First-principles data

Pb3HgSSe3 (Pm), keeping the Cd3HgSSe3 lattice by HSE06 => calculated E_gap 0.77 eV
scandium cobalt nickel germanide (ScCoNiGe2) (I-4m2) by r2SCAN (remark: doubtful: it includes the strain energy of another functional's geometry) => E_f -0.55 eV per atom
Ni3Co4Ag (Cm) by PET-OMat-S (machine-learned potential) (remark: without LO-TO splitting) => highest Γ-point phonon frequency 293 1/cm
B2 FeCo (Pm-3m) by PBEsol => volume 10.9 Å³/atom; vs experimental value: volume 11.66 Å³/atom (diffraction)
intermetallic PtFePdNi (P2/m) by TM (remark: doubtful: it includes the strain energy of another functional's geometry) => E_f -0.06 eV per atom
zirconium ruthenium cobalt germanide (ZrRuCoGe) (F-43m) by LDA => volume 13.9 Å³/atom
thallium copper fluoride (TlCuF3) (Pm-3m) by LDA => magnetic moment 0.00 μB/atom
magnesium aluminum oxide (MgAl2O4) (Cmce) by r2SCAN (remark: doubtful) => hole effective mass mh* harmonically averaged over directions 1.696 m0